Computed values

Formula; Space group; Case; Method; Remark; Result; experiment
(110)-oriented LaAgInGa surface; F-43m, cubic; thickness t = 10.0 Å; MS-B86bl; doubtful: it includes the strain energy of another functional's geometry; specific surface energy 0.69 J/m²; -
WTlOBr4; C2/m, monoclinic; neutral oxygen vacancy (V_{O}), supercell of 28 atoms; HSE03+SOC; -; average DOS within approximately ±0.4 eV of the Fermi level 0.416 states/eV per atom; -
CaY3Pt8; P3m1, trigonal; copper-for-platinum substitution (Cu_{Pt}) (site 2 of 4), on 1 of 24 sublattice sites; DFT (r2SCAN); -; average DOS within approximately ±0.4 eV of the Fermi level 0.564 states/eV per atom; -
(110)-oriented HfZr2CN2 surface; I4/mmm, tetragonal; thickness t = 9.1 Å; DFT (r2SCAN); -; computed energy gap 0.00 eV; -
NbAu2; P6/mmm; (11-20) surface, 4.6 Å film; DFT (r2SCAN); -; specific surface energy 1.44 J/m²; -
ZrOTe; P4/nmm, tetragonal; nanosheet, 2L; rVV10; -; ionization energy 5.33 eV; -
BiTeCl; P6_3mc, hexagonal; -; DFT (PBEsol); -; effective mass of electrons 0.19 m_e; BiTeCl (P63mc): electron mass = 0.2 m_e (doped, in the basal plane, Shubnikov-de Haas oscillations)
(101)-oriented Rb2NiBr4Cl2 surface; I4/mmm, tetragonal; thickness t = 11.6 Å; SG4; -; electron affinity χ 5.55 eV; -
trirutile WV2O6; -; -; DFT (PBEsol); -; "lattice constant a 4.634 Å; unit-cell edge length c 8.581 Å; density 6.880 g cm⁻³; avg. NN distance rNN 1.940 Å; shortest interatomic distance 1.939 Å"; a = 4.633 Å (295 K, powder X-ray diffraction), density = 6.64 g/cm³ (trirutile, powder, X-ray density)
CoNiCu2; P3m1, trigonal; neutral cobalt vacancy (V_{Co}), supercell of 36 atoms; DFT (PBEsol); -; "average DOS within approximately ±0.4 eV of the Fermi level 0.849 states/eV per atom; near-EF spin polarization -55.49 %; M_tot per cell 18.72 μ_B; highest spin moment of any atom 1.719 μ_B"; -
(100)-oriented VAu3 surface; P4/nmm, tetragonal; thickness t = 4.7 Å; r2SCAN+SOC; -; work function φ 4.63 eV; -
NiAs-type TiS; -; selenium-for-sulfur substitution (Se_{S}), 12.5% Se doping; hybrid DFT (HSE06); -; average DOS within approximately ±0.4 eV of the Fermi level 0.384 states/eV per atom; -
BaCu2Al3; P6/mmm, hexagonal; -; hybrid DFT (HSE06); -; average DOS within approximately ±0.4 eV of the Fermi level 0.296 states/eV per atom; -
elpasolite Rb2NaNiF6; -; cobalt-for-nickel substitution (Co_{Ni}), on 1 of 4 sublattice sites; vdW-DF; -; "average DOS within approximately ±0.4 eV of the Fermi level 0.330 states/eV per atom; near-EF spin polarization 29.75 %; M_tot per cell 7.331 μ_B; highest spin moment of any atom 3.084 μ_B"; -
LiYbPb; P-6m2; -; DFT (r2SCAN); doubtful; E_f -0.60 eV per atom; -
(001)-oriented YAl surface; Cmcm, orthorhombic; thickness t = 4.4 Å; HSE12+SOC; -; computed energy gap 0.00 eV; -
PtNi2Si4; R-3m, rhombohedral; -; DFT (PBEsol); -; E_f -0.57 eV per atom; -
Ca2Nb2O7; Fd-3m, cubic; ruthenium-for-calcium substitution (Ru_{Ca}), on 1 of 8 sublattice sites; DFT (PBEsol); -; substitutional energy 8.06 eV; -
Sr2Pd4P3; I-4m2, tetragonal; -; DFT (PBEsol); -; "average DOS within approximately ±0.2 eV of the Fermi level 0.507 states/eV per atom; G_VRH 43.53 GPa; polycrystalline Young's modulus (Hill) 115.6 GPa; C11 168.2 GPa; C12 84.76 GPa; C13 76.20 GPa"; -
Ca2CuO2Cl2; I4/mmm; (100) surface, 3.8 Å film; DFT (PBEsol); -; specific surface energy 0.66 J/m²; -
Ta2CrS6; C2/m, monoclinic; nanosheet, 2L; HSEsol; doubtful: this k-mesh is coarse for a metal; work function φ 5.36 eV; -
Mg5Au6Ga; C2/m, monoclinic; neutral gold vacancy (V_{Au}) (next to 6 Au, 2 Ga and 6 Mg), relative to the pure elements, supercell of 24 atoms; DFT (r2SCAN); doubtful; defect formation enthalpy ΔHf 0.77 eV; -
V3PdCu; I4mm, tetragonal; neutral palladium vacancy (Vac_{Pd}), supercell of 25 atoms; LDA (VWN); -; average DOS within approximately ±0.4 eV of the Fermi level 0.953 states/eV per atom; -
TiNb5Al2C4; P-3m1, trigonal; -; SG4; -; average DOS within approximately ±0.4 eV of the Fermi level 0.293 states/eV per atom; -